DFT results

Experimentally, MoSSe (P3m1) has an optical gap of 1.78 eV (film, 1 layer, 0 K, photoluminescence of the neutral exciton). Within PBE+D3(BJ), a 2D sheet of monoclinic MoSSe in Cm, #8 (1-layer slab) is found to have a calculated band gap of 1.6 eV. Within DFT (PBEsol), the (10-10) surface of AlVC2 in P63mc (11.4 Å film) is found to have a calculated band gap of 0.0 eV. Experimentally, Mo0.5W0.5Se2 (monolayer, P63/mmc) has an optical gap of 1.57 eV (monolayer, 300 K, photoluminescence). A 2D sheet of orthorhombic WMoSe$_4$ in Pmmn, #59 (2-layer-thick film) was studied in DFT (PBE), where its calculated band gap equals 1.2 eV. Within revPBE+D3, the orthorhombic Sr$_2$Ge (010) surface in Pnma, #62 (slab thickness = 7.7 Å) is found to have a calculated band gap of 0.0 eV. The (100) surface of Sc3GaN4 in I4/mmm (4.5 Å film) was studied in HSE06 hybrid DFT, where its calculated band gap equals 2.5 eV. trigonal Cs$_6$Cu$_2$SO in P$\bar{3}$m1, #164 was studied in HSE06 hybrid DFT, where its calculated band gap equals 2.4 eV. Within WC, triclinic Ta$_2$Nb$_2$As$_3$P in P1, #1 is found to have a calculated band gap of 0.0 eV. In experiments on bulk ZrO2 (P21/c), the band gap is 5.5 eV. Within DFT (PBEsol), the monoclinic ZrO$_2$ (010) surface in P2$_1$/c, #14 (slab thickness = 10.4 Å) is found to have a calculated band gap of 2.1 eV. When bulk AgCl (Fm-3m) is measured, the band gap is 3.2 eV (298 K). Within DFT (PBEsol), the rock-salt AgCl (001) surface in Fm$\bar{3}$m, #225 (slab thickness = 10.9 Å) is found to have a calculated band gap of 1.0 eV. Within DFT-LDA, Zn3SiGe2N6 in C2/m is found to have a calculated band gap of 1.1 eV. A 2D form of Sb₄SeSTe₄ was studied in HSE06 hybrid DFT, where its calculated band gap equals 1.2 eV. Experimentally, bulk PbO (tetragonal alpha-PbO, P4/nmm) has a band gap of 1.9 eV (optical measurement). A 2D sheet of orthorhombic PbO in Pmn2$_1$, #31 (2-layer-thick film) was studied in HSE06@PBE, where its calculated band gap equals 3.0 eV.